First-principles data

## SnZn$_{3}$Au$_{3}$Ge (Pm)
PBEsol results
ΔH$_{f}$: -0.09 eV atom⁻¹

## GeSiO4 (Cmmm), +1.5% uniaxial strain along [100]
PBE results
theoretical smallest direct gap: 3.019 eV

## Ni$_{4}$ZrCaGe$_{4}$ (C2/m), (100) in-plane biaxial strain of +1%
PET-OMat-S (machine-learned potential) results
average volume per atom: 15.9 Å³/atom

## CrSbO4 (Cmcm)
PET-OMat-S+D3(BJ) (machine-learned potential) results
remark: not the ground state
average volume per atom: 12.5 Å³/atom

## MoTiN (C2)
r²SCAN results
N(E) within ~0.4 eV of E$_{F}$: 0.602 states/eV per atom

## chalcopyrite lithium thioindate (I$\bar{4}$2d)
r²SCAN+D3(BJ) results
remark: without LO-TO splitting
highest phonon wavenumber at q = 0 (without LO–TO splitting): 393 cm^-1
experiment: LiInS2 (Pna21): highest zone-centre phonon 400 cm⁻¹ (at room temperature, by infrared reflectivity, on a single crystal)

## PbRuO3 (Pm-3m)
PBEsol results
magnetic moment: 0.25 μ_B/atom

## FeNi (R$\bar{3}$m), (0001) in-plane biaxial strain of -0.8%
PBE results
lattice parameter a: 2.496 Å
unit cell dimension c: 12.45 Å
mass density: 8.500 g/cm^3
avg. NN distance r$_{NN}$: 2.496 Å
minimum distance from Fe to its nearest neighbors: 2.496 Å
longest Fe–X distance (X = first-shell neighbor): 2.526 Å
experiment: unstrained FeNi (tetrataenite, P4/mmm): density 8.28 g/cm³

## Ru$_{3}$Eu$_{2}$Ge$_{2}$Si$_{3}$ (Ibam)
PBE+U results
average volume per atom: 17.8 Å³/atom

## Fe$_{3}$LaBa$_{2}$O$_{9}$ (P$\bar{3}$m1), +2% uniaxial deformation along [11$\bar{2}$0]
PBE results
magnetic moment: 0.68 μ_B/atom

## Zn$_{3}$HgS$_{3}$Se (P3m1), +3% uniaxial deformation along [1$\bar{1}$00]
Stillinger-Weber (force field) results
E(ε) − E(0): 5.133 meV per atom
stress along the uniaxial loading direction (positive for tension): 2.571 GPa

## Co$_{6}$HfGe$_{6}$ (P6/mmm)
SevenNet-0 (machine-learned potential) results
average volume per atom: 13.3 Å³/atom

## SnSi3O8 (P3), on the lattice of GeSi3O8
PBE results
theoretical energy gap: 3.38 eV

## silicon clathrate VIII, at p = 1.5 GPa
PBE0@PBE results
theoretical energy gap: 2.49 eV
experiment: Si (diamond structure, Fd-3m) at ambient pressure: band gap 1.12 eV

## Mo3ReS8 (Pmm2), +0.5% uniaxial strain along [010]
optB88-vdW results
theoretical energy gap: 0.00 eV

## ZnHgOSe (P3m1)
PBE results
N(E) within ~0.2 eV of E$_{F}$: 0.313 states/eV per atom
average Fermi velocity: 2.826 10⁵ m/s